Computed values

## LaRhGa4SiGe [P4mm]
DFT-HSE06 results
mean atomic volume: 18.6 Å³ per atom

## tungsten(IV) chloride [C2/m]
rev-vdW-DF2 results
mean atomic volume: 22.9 Å³ per atom

## Hf₈Ti₄Os₃Ru [I4/mmm]
BEEF-vdW results
mean atomic volume: 18.6 Å³ per atom

## Hf₂PtNiSi₂ [R3m]
PET-OMat-S+D3(BJ) (machine-learned potential) results
mean atomic volume: 17.0 Å³ per atom

## Fr₃RbCu₃Ag [Fmmm]
DFT-PBEsol results
mean atomic volume: 37.0 Å³ per atom

## Be₂GeSiAs₄ [I-4]
DFT-PBEsol results
mean atomic volume: 19.3 Å³ per atom

## CsRbHg₃Sn₂S₈ [P1]
DFT-r2SCAN results
mean atomic volume: 30.0 Å³ per atom

## Sc₆O₃N₂ [C2/m]
OFR2 results
mean atomic volume: 12.2 Å³ per atom

## Cd3Hg2Se5 [Imm2]
DFT-r2SCAN results
mean atomic volume: 29.2 Å³ per atom

## WMoS₃Se [Pmc2₁]
r²SCAN+D3(BJ) results
mean atomic volume: 18.6 Å³ per atom

## BeZn₃S₂Se₂ [R3m]
DFT-PBEsol results
mean atomic volume: 19.4 Å³ per atom

## Ca₃Nb₂O₈ [C2/m]
DFT-r2SCAN results
mean atomic volume: 14.6 Å³ per atom

## Cd4Sn4Se5STe2 [I4mm]
SevenNet-l3i5 (machine-learned potential) results
mean atomic volume: 27.1 Å³ per atom

## Cd₂Hg₂Te₃S [P1]
DFT-r2SCAN results
mean atomic volume: 32.8 Å³ per atom

## cadmium monoxide [P6₃/mmc]
DFT-PBEsol results
mean atomic volume: 15.2 Å³ per atom
experimental value: CdO (Fm-3m): volume = 12.94 Å³/atom (diffraction)

## La3Zn2CdGa9 [F222]
DFT-PBEsol results
remark: doubtful: it relaxed to a cell whose proportions differ from the given one's by over 8%
mean atomic volume: 19.8 Å³ per atom